AsSeBr (P3m1)
functional: r²SCAN+D3(BJ)
remark: without LO-TO splitting
highest zone-center phonon frequency: 265 cm⁻¹

BeCuAgGeS4 (I-4), constrained to the BeCuAgGeSe4 lattice
functional: MACE-MPA-0 (machine-learned potential)
remark: without LO-TO splitting
highest zone-center phonon frequency: 399 cm⁻¹

Rb6H4IBr (C2/m)
functional: PET-OMat-S (machine-learned potential)
remark: without LO-TO splitting
highest zone-center phonon frequency: 649 cm⁻¹

Sr2IrO3 (Immm)
functional: SevenNet-0 (machine-learned potential)
remark: without LO-TO splitting
highest zone-center phonon frequency: 540 cm⁻¹

InB4NAs4 (R3m)
functional: PET-MAD-S 1.6 (machine-learned potential)
remark: without LO-TO splitting
highest zone-center phonon frequency: 919 cm⁻¹

Ta2WTi (Fm-3m)
functional: DFT (LDA)
remark: without LO-TO splitting
highest zone-center phonon frequency: 228 cm⁻¹

TiV2C2 (R-3m)
functional: PET-MAD-S 1.6 (machine-learned potential)
remark: without LO-TO splitting
highest zone-center phonon frequency: 629 cm⁻¹

La2OTe2 (Ibam)
functional: DFT-PBEsol
remark: without LO-TO splitting
highest zone-center phonon frequency: 391 cm⁻¹

Mg2GeO4 (magnesium orthogermanate) (Fd-3m), ε_[001] = +3%, uniaxial
functional: DFT-PBEsol
remark: without LO-TO splitting
highest zone-center phonon frequency: 732 cm⁻¹
experimental value: unstrained Mg2GeO4 (Fd-3m): highest zone-centre phonon = 777 cm⁻¹ (powder, Raman)

AuCu6Si (P-6m2)
functional: PET-MAD-S 1.6 (machine-learned potential)
remark: without LO-TO splitting
highest zone-center phonon frequency: 250 cm⁻¹

Hf2WSi6 (C222)
functional: SevenNet-0 (machine-learned potential)
remark: without LO-TO splitting
highest zone-center phonon frequency: 367 cm⁻¹

LaBiO2I2 (P4mm)
functional: PET-OMAD-S (machine-learned potential)
remark: without LO-TO splitting
highest zone-center phonon frequency: 453 cm⁻¹

MoAl4 (R-3m)
functional: DFT-PBEsol
remark: without LO-TO splitting
highest zone-center phonon frequency: 333 cm⁻¹

BSe (R-3m)
functional: r²SCAN+rVV10
remark: without LO-TO splitting
highest zone-center phonon frequency: 1041 cm⁻¹

LaNi2Ga2 (I4/mmm)
functional: hybrid DFT (HSE06)
remark: without LO-TO splitting
highest zone-center phonon frequency: 237 cm⁻¹

TiSi3C4 (P-4m2)
functional: GFN1-xTB (tight binding)
remark: without LO-TO splitting
highest zone-center phonon frequency: 767 cm⁻¹